compound; symmetry; system; functional; remark; result; experimental value
trigonal W2MoTe4Se2; P3m1, #156; -; r2SCAN + SOC; The undoped crystal's own electrons and holes change the coefficient by 10 μV/K or more up to 10¹⁸ per cm³ at 300 K, up to 10¹⁹ at 600 K and up to 10²⁰ at 900 K, and the second set's often at heavier doping and lower temperature too. Those values, of which some even have their sign reversed, hang on the gap, and on giving electrons and holes the same relaxation time. r2SCAN usually makes a gap too narrow. HSE06 gives these bands a gap of 0.38 eV; undoped c-axis Seebeck coefficient at 300 K 409 μV/K; -
monoclinic Mg8IrGe2; C2/m, #12; recoil-free γ-ray resonance absorption by iridium-193; r²SCAN; -; "quadrupolar splitting for Ir 2.32 mm/s; principal EFG component Vzz at the Ir site 14.0 ×10²¹ V/m²; electric field gradient asymmetry η at the iridium nucleus 0.69"; -
triclinic AcHgH2F8; P-1, #2; -; r²SCAN; -; "principal EFG component Vzz at the Hg site -22.9 ×10²¹ V/m²; electric field gradient asymmetry η at the mercury nucleus 0.83; magnitude of CQ(Hg) 214 MHz; frequency of the uppermost Hg NQR line 119 MHz"; -
monoclinic La4AuIn; P2_1/m, #11; recoil-free γ-ray resonance absorption by gold-197; r²SCAN; -; "quadrupolar splitting for Au 3.59 mm/s; principal EFG component Vzz at the Au site 33.2 ×10²¹ V/m²; electric field gradient asymmetry η at the gold nucleus 0.32"; -
orthorhombic Cs2CuHgBr5; Cmc2_1, #36; -; r2SCAN+rVV10; -; "magnitude of CQ(Hg) 186 MHz; frequency of the uppermost Hg NQR line 95.9 MHz"; -
monoclinic hafnium oxide; P2_1/c, #14; C–Ba complex (C_{O}–Ba_{Hf}); HSE06; the host may rearrange around Ba_Hf(0); binding energy of the complex (> 0 is attractive) for neutral pair from neutral constituents 5.11 eV; -
cubic germanium selenide; -; Se(3d5/2) photoemission peak; HSE06; -; binding energy relative to the Fermi level 53.74 eV; -
tetragonal KCmS4; P4/nbm, #125; -; r2SCAN + SOC; -; "magnetocrystalline anisotropy K 1.21 MJ/m³; MCA energy 1.1 meV per magnetic atom"; -
hexagonal BaAgSb(11-20) with a TaN(11-20) (P-62m) overlayer; -; -; r2SCAN+rVV10 with HSE06 band edges; this method failed a lab check: a barrier's change between two metals on one substrate; Schottky barrier height for holes -0.20 eV; -
monoclinic Ba3Au2Bi4; C2/m, #12; recoil-free γ-ray resonance absorption by gold-197; r2SCAN+rVV10; -; "quadrupolar splitting for Au 2.81 mm/s; principal EFG component Vzz at the Au site 25.2 ×10²¹ V/m²; electric field gradient asymmetry η at the gold nucleus 0.58"; -
trigonal AgCoIrF6; P-31c, #163; -; r2SCAN+U; -; "principal EFG component Vzz at the Ir site -4.92 ×10²¹ V/m²; electric field gradient asymmetry η at the iridium nucleus 0.00; magnitude of CQ(Ir) 97.1 MHz; frequency of the uppermost Ir NQR line 48.5 MHz"; -
rhombohedral Co2AuGe4; R-3m, #166; -; r²SCAN; -; "principal EFG component Vzz at the Co site -0.23 ×10²¹ V/m²; magnitude of CQ(Co) 2.31 MHz; frequency of the uppermost Co NQR line 0.496 MHz; principal EFG component Vzz at the Au site -32.6 ×10²¹ V/m²; electric field gradient asymmetry η at the gold nucleus 0.00"; -
tetragonal AgAl5Te8; P-42m, #111; -; r2SCAN + SOC; The undoped crystal's own electrons and holes change the coefficient by 10 μV/K or more up to 10¹⁸ per cm³ at 900 K, and the second set's often at heavier doping and lower temperature too. Those values hang on the gap, and on giving electrons and holes the same relaxation time. r2SCAN usually makes a gap too narrow. HSE06 gives these bands a gap of 1.63 eV; thermoelectric power of the undoped crystal at 600 K with density-of-states scattering -693 μV/K; -
Ta3Mn4Al; P4/mmm; -; r2SCAN + SOC; -; "magnetocrystalline anisotropy K -4.70 MJ/m³; MCA energy -1.7 meV per magnetic atom"; -
orthorhombic Sr2Mn2O5; Cmmm, #65; -; r²SCAN; -; "AFM–PM transition temperature TN 366 K; spin wave (SW) bandwidth WSW 102 meV; slowest magnon speed 15 km s⁻¹"; Sr2Mn2O5 (Pbam): Néel temperature 375 K (by neutron diffraction, on a powder)
hexagonal InGaO3; -; substitutional Pm on the In site (Pm_{In}), in the growth that favours it most; r2SCAN with HSE06 band edges; -; defect formation energy of the 0 charge state for EF at the valence band edge 1.15 eV; -
hexagonal VMoS4; P-6m2, #187; -; r2SCAN + SOC; -; magnetocrystalline anisotropy K -0.20 MJ/m³; -
fergusonite lutetium niobate; C2/c, #15; substitutional Mg on the Lu site (Mg_{Lu}), in the growth that favours it most; r2SCAN with HSE06 band edges; -; formation energy with the Fermi level at midgap 0.64 eV; -
ML InSe on a Mg(10-10) electrode; -; -; r2SCAN+rVV10; -; vacuum level (VL) shift due to the added sheet 0.499 eV; -
monoclinic ordered CaTe0.25Se0.75; P2/c, #13; -; r2SCAN+rVV10 and r2SCAN; -; hole-polaron mass m_pol 0.77 m0; -
rhombohedral lanthanum aluminate; R-3c, #167; N–Mg complex (N_{O}–Mg_{Al}); HSE06; Mg_Al–N_O(+1) is lower with its parts further apart; "transition level ε(+2/+1) measured from the VBM 1.58 eV; transition level ε(+2/+1) measured down from the CBM 3.89 eV; transition level ε(+1/-1) measured from the VBM 1.61 eV; transition level ε(+1/-1) measured down from the CBM 3.86 eV"; -
orthorhombic IrS2 (iridium disulfide); Pnma, #62; p-type transport; HSE06 + SOC; -; "max. power factor/τ (T = 300 K) 13 ×10¹⁰ W/(m K² s); max. power factor/τ (T = 600 K) 23 ×10¹⁰ W/(m K² s); max. power factor/τ (T = 900 K) 30 ×10¹⁰ W/(m K² s)"; -
orthorhombic PbAlO(BO3); Pnma, #62; -; r²SCAN; -; electron polaron mass 1.6 m0; -
rhombohedral Mg2MnPd4Sb; R-3m, #166; -; r2SCAN + SOC; -; "magnetocrystalline anisotropy K -0.21 MJ/m³; MCA energy -0.17 meV per magnetic atom"; -